We ran r²SCAN on NH4CuF3 (space group #33) and found that its magnetization M is 0.00 μ_B/atom.
When FeO (space group #15) is calculated with r²SCAN+U, the largest local moment is 3.37 Bohr magnetons, the saturation magnetization is 0.00 T and the ferromagnetic stabilization energy relative to the lowest competing magnetic order is -61 meV per magnetic atom. In experiments on FeO (Fm-3m), the ordered moment is 4.03 μB (for Fe, for the composition Fe₀.₉₉O, at 8 K, by neutron diffraction, on a powder).
When Pt8Si3 (space group #221) is calculated with r²SCAN, the volume per atom is 15.9 Å³/atom.
We ran r²SCAN+U on SrCu2Ni2F12 (space group #201) and found that its calculated bandgap is 1.24 eV.
We ran r²SCAN on Ta3C2 (space group #129) and found that its magnetization M is 0.00 μ_B/atom.
We ran r²SCAN on CaThAu2Sn2 (space group P-4m2) and found that its volume per atom is 26.6 Å³/atom.
We ran r²SCAN on the (130) facet of AgAlTe2 (space group #26) and found that its surface energy per unit area is 0.25 J/m².
We ran r²SCAN+rVV10 on Bi2InTe3 (space group #10) and found that its heat of formation is -0.27 eV/atom.
When SrZr2O5 (space group #12) is calculated with r²SCAN, the calculated density is 5.18 g/cm3, the energy above the lowest-energy combination of other phases is 112 meV atom⁻¹ and the cohesive energy is 6.96 eV/atom.
We ran r²SCAN on CoPd5Ge3 (space group #38) and found that its heat of formation is -0.40 eV/atom.
When Cs3CoFe3O8 (space group P3m1) is calculated with HSE, the largest local moment is 3.68 Bohr magnetons, the saturation magnetization is 0.00 T and the ferromagnetic stabilization energy relative to the lowest competing magnetic order is -440 meV per magnetic atom.
We ran r²SCAN+U on Mg2MnVO4 (space group #119) and found that its heat of formation is -2.53 eV/atom.
We ran r²SCAN on ZrFeSi (space group #62) and found that its calculated density is 6.29 g/cm3, its energy above the lowest-energy combination of other phases is -41 meV atom⁻¹, its cohesive energy is 5.71 eV/atom and its electronic density of states at the Fermi level N(EF) is 0.25 per eV per atom.
When Nb3MnC (space group #63) is calculated with r²SCAN, the calculated density is 7.81 g/cm3, the energy above the lowest-energy combination of other phases is 80 meV atom⁻¹, the cohesive energy is 6.31 eV/atom and the electronic density of states at the Fermi level N(EF) is 0.54 per eV per atom.
We ran r²SCAN on the (201) facet of YAlB4 (space group #65) and found that its surface energy per unit area is 2.07 J/m².
We ran r²SCAN+rVV10 on MgAuInSe2 (space group P-3) and found that its magnetization M is 0.00 μ_B/atom.